Simulation summary

Crystal	Space group	Theory	Volume [Å³/atom]	observed
K2AgGaF6	Fm-3m	WC	15.5	-
SnPbSi2	P3m1	PET-OMAD-S (machine-learned potential)	28.1	-
ordered Ge0.375Si0.625	Amm2	PBEsol	21.1	-
ordered TiMo0.5W0.5Ge2Si2	C2	PBEsol	14.3	-
ordered Sn0.25Ge0.5Si0.25O2	C2	PBE	16.4	-
ScHO2	Cmc2_1	vdW-DF-cx	10.3	-
ordered Mg0.25Zn0.75Te	P6_3mc	PET-MAD-S 1.6 (machine-learned potential)	29.8	-
TaMo2N3	R32	RPBE	10.5	-
KAsF6	R-3	PET-MAD-S 1.6+D3(BJ) (machine-learned potential)	13.4	volume 14.17 Å³/atom (291 K, diffraction)
Al2NP	P3m1	LDA	14.6	-
Zr2TiS3Se3	R3	PET-OMAD-S+D3(BJ) (machine-learned potential)	20.4	-
MgBe2N2	P-3m1	PET-OMAD-S (machine-learned potential)	7.6	volume 7.70 Å³/atom (diffraction)
GaAl2As3	P3m1	PBEsol	23.0	-
Mo3WSi8	Immm	SevenNet-l3i5 (machine-learned potential)	13.6	-
cubic cesium lead bromide	-	PBEsol	40.4	volume 40.45 Å³/atom (diffraction)
ordered WS1.5Se0.5	Cm	PET-OMat-S+D3(BJ) (machine-learned potential)	18.2	-